Crystal  Symmetry  Functional  Remark  Result  observed
SrLa2BeO5  Pna21, No. 33  HSE06  -  energy of formation -3.23 eV per atom  -
BiSbTeSe2  R3m, No. 160  r²SCAN  -  bulk modulus 23 GPa  BiSbTeSe2 (alloy, R-3m): bulk modulus 46.5 GPa (high-pressure X-ray diffraction)
Nb5Sb4  I4/m, No. 87  anisotropic Eliashberg theory in r2SCAN  -  superconducting temperature by anisotropic Eliashberg theory in r2SCAN 0.2 K  superconducting temperature 8.6 K
Sr2HfO4  P42/ncm  PBE0  without LO-TO splitting  top optical phonon 820 cm⁻¹  -
K2SeS2  Cmc21, No. 36  r2SCAN+rVV10, for one domain at 0 K  -  size of the longitudinal piezoelectric coefficient d along c 5.7 pC/N  -
GdCu6O8Cl  Fm-3m, No. 225  Boltzmann equation in r2SCAN+U  without scattering by electrons or spins; metallic, and in good metals electrons carry most of the heat; the lattice part leaves out scattering by electrons, so may be too high  ratio of the best direction's lattice thermal conductivity to the worst's at 300 K by the Boltzmann equation in r2SCAN+U 1.00; mean lattice thermal conductivity at 300 K by the Boltzmann equation in r2SCAN+U 12.19 W/(m K)  -
SrSnGeO5  C2/c, No. 15  DD-r2SCANH with spin-orbit coupling  -  theoretical band gap 5.95 eV  -
TcZnSn4  I4/mcm, No. 140  r²SCAN  -  volume 21.3 Å³ per atom  -